{"formula": "C17H15IO2S", "sg": "#2", "xc": "HSE06 hybrid DFT", "calculated band gap [eV]": 3.5}
{"formula": "TlMnScS3", "sg": "Cmcm", "xc": "HSE06 hybrid DFT", "calculated band gap [eV]": 2.4}
{"formula": "CaCrO8P2", "sg": "#147", "xc": "HSE06 hybrid DFT", "calculated band gap [eV]": 1.8}
{"formula": "double perovskite CoLa2MnO6", "sg": "#14", "xc": "HSE06 hybrid DFT", "calculated band gap [eV]": 2.5}
{"formula": "In2Hf3S6 (indium hafnium sulfide)", "sg": "#12", "xc": "HSE06 hybrid DFT", "calculated band gap [eV]": 0.0}
{"formula": "natisite-type Li2O5SiTi", "xc": "HSE06 hybrid DFT", "calculated band gap [eV]": 5.2}
{"formula": "Ag2AsS4Sr", "sg": "#23", "xc": "HSE06 hybrid DFT", "calculated band gap [eV]": 0.0}
{"formula": "intermetallic SrCa3Pd", "sg": "#31", "xc": "r2SCAN+rVV10", "calculated band gap [eV]": 0.0}
{"formula": "AsLaSeSr", "sg": "#160", "xc": "HSE06 hybrid DFT", "calculated band gap [eV]": 1.4}
{"formula": "K2In3Br8", "sg": "C2/m", "xc": "r2SCAN+rVV10", "calculated band gap [eV]": 0.0}
{"formula": "Li2PuSe3 (lithium plutonium selenide)", "sg": "#12", "xc": "HSE06 hybrid DFT", "calculated band gap [eV]": 1.2}
{"formula": "α-Na3PS4", "experiment": "band gap = 4.05 eV (powder, UV-vis diffuse reflectance)", "xc": "HSE06 hybrid DFT", "calculated band gap [eV]": 3.4}
{"formula": "Cs2NaInI4", "sg": "P2/m", "xc": "HSE06 hybrid DFT", "calculated band gap [eV]": 3.4}
{"formula": "TiW3N4", "sg": "Pm-3m", "xc": "HSE06 hybrid DFT", "calculated band gap [eV]": 0.0}
{"formula": "AuNpO8Te2", "sg": "#12", "xc": "HSE06 hybrid DFT", "calculated band gap [eV]": 1.5}
{"formula": "Li3Ce2NpSe6 (lithium cerium neptunium selenide)", "sg": "#12", "xc": "HSE06 hybrid DFT", "calculated band gap [eV]": 2.0}